First-principles data

compound & space group & system & functional & remark & result & observed \\
\hline
Ta2Cu & P4/mmm & - & PBE & - & Debye temperature derived from elastic moduli 245.4 K & - \\
tetragonal Sr2HfNbO6 & P4/mmm & - & SevenNet-l3i5 (machine-learned potential) & - & arithmetic mean of the Voigt and Reuss shear moduli 72.81 GPa; Young's modulus E in the Hill approximation 190.5 GPa; Hill-averaged Poisson ratio 0.308; polycrystalline P-wave velocity 6.383 km s⁻¹; speed of sound (shear waves, polycrystal) 3.362 km s⁻¹; Debye temperature derived from elastic moduli 464.5 K & - \\
BiSbO$_2$Te$_2$ & Cmmm, No. 65 & - & PBE & - & cell volume per atom 24.5 Å³ per atom & - \\
rock-salt RbI & Fm$\bar{3}$m, No. 225 & - & HSE06@PBE & - & computed smallest valence-to-conduction band gap at the same k-point 4.739 eV & band gap 6.1 eV (rocksalt) \\
ordered HfSe$_{0.5}$Te$_{1.5}$ & P3m1, No. 156 & - & PBE+D3(BJ) & - & density 8.134 g cm⁻³; mean nearest-neighbour distance 2.819 angstrom; lattice constant a 3.792 angstrom; unit-cell edge length c 13.42 angstrom; mean bond length between the Hf site and its 6 nearest neighbours 2.838 angstrom & - \\
W$_2$ReO$_9$ & Cmmm, No. 65 & - & PET-OMat-S (machine-learned potential) & without LO-TO splitting & top zone-centre optical mode 972 cm-1 & - \\
LaYAl$_2$O$_6$ & I$\bar{4}$2m, No. 121 & (001) in-plane biaxial strain of -1.5%, no out-of-plane cell relaxation & HSE06@PBE & - & computed bandgap 5.37 eV & - \\
ordered Mg$_{0.5}$Zn$_{0.5}$O & P3m1, No. 156 & (0001) in-plane biaxial strain of +3%, no out-of-plane cell relaxation & PBE & - & hole effective mass m$_h$* harmonically averaged over directions 1.111 m_0 & - \\
Mg2Hg3Te5 & Imm2 & - & PBEsol & - & electron effective mass 0.04 m_0 & - \\
rock-salt LuBi & Fm$\bar{3}$m, No. 225 & uniaxial strain ∥ [111]: +0.8% & WC & - & lowest zone-centre optic mode frequency (negative when imaginary) 120.0 cm-1 & - \\
A-type Y$_2$O$_3$ & - & under biaxial strain of +2% in the (11$\bar{2}$0) plane & GW (G₀W₀@PBEsol) & - & computed bandgap 5.88 eV & unstrained Y2O3 (Ia-3): band gap 5.8 eV \\
cubic perovskite cesium cadmium fluoride & - & - & PBE0@PBE & - & computed bandgap 6.16 eV & - \\